DFT results

With PBEsol+D3, we obtain for CsRbInBr5 in Pmmm an average volume per atom of 38 Å³ per atom.

Calculations on ordered Hf₀.₅Ti₀.₅O₂ in P4/nbm, #125 with GGA-PBEsol yield an average volume per atom of 10 Å³ per atom.

Calculations on Hf₃TaRh₂ in P4/mmm, #123 with GGA-PBEsol yield an average volume per atom of 18 Å³ per atom.

Calculations on NiNbGe₂ in P4/nmm, #129 with GGA-PBEsol yield an average volume per atom of 15 Å³ per atom.

Calculations on Au₃Ag₂In₄ in P3m1, #156 with r²SCAN yield an average volume per atom of 23 Å³ per atom.

Calculations on Sr4Pd4Au4As4Bi3Sb in I4mm with HSEsol yield an average volume per atom of 23 Å³ per atom.

With r²SCAN, we obtain for cadmium cyanamide in C2/m, #12 an average volume per atom of 13 Å³ per atom. As measured, CdCN2 (R-3m) has a volume of 13.10 Å³/atom (diffraction).

Calculations on NbIrCo in Cmcm, #63 with SevenNet-0 (machine-learned potential) yield an average volume per atom of 14 Å³ per atom.

With HSE, we obtain for VWIr₂ in Imma, #74 an average volume per atom of 14 Å³ per atom.

Calculations on IrAu5 in P-1 with SevenNet-0 (machine-learned potential) yield an average volume per atom of 17 Å³ per atom.

With r²SCAN, we obtain for Ta₁₀MoWCo₈ in I4/mmm, #139 an average volume per atom of 15 Å³ per atom.

Calculations on Sr₂IrGe in Amm2, #38 with r²SCAN yield an average volume per atom of 28 Å³ per atom.